| Compound | Space group | Theory | Remark | Bulk modulus [GPa] | lab value |
|---|---|---|---|---|---|
| orthorhombic Mn-Co compound MnCo3 | No. 47 | MEAM (force field) | - | 187 | - |
| monoclinic Ge4SSe2Te | No. 6 | LDA | - | 38 | - |
| tetragonal HgCdSTe | No. 115 | Stillinger-Weber (force field) | - | 50 | - |
| cubic strontium hafnium iron oxide Sr2HfFeO6 | No. 225 | GGA-PBEsol | - | 188 | - |
| vacancy-ordered double perovskite Cs2SnBr6 | No. 225 | PET-OMat-S (machine-learned potential) | - | 8 | bulk modulus 11 GPa (powder, synchrotron X-ray diffraction to 20 GPa) |
| orthorhombic lithium cobalt oxide LiCo2O4 | No. 74 | PET-OMat-S (machine-learned potential) | not the ground state | 121 | - |
| rhombohedral NaBiSSe | No. 160 | PET-OMAD-S+D3(BJ) (machine-learned potential) | - | 41 | - |
| tetragonal In5P2As2Sb | No. 119 | PET-OMAD-S+D3(BJ) (machine-learned potential) | - | 59 | - |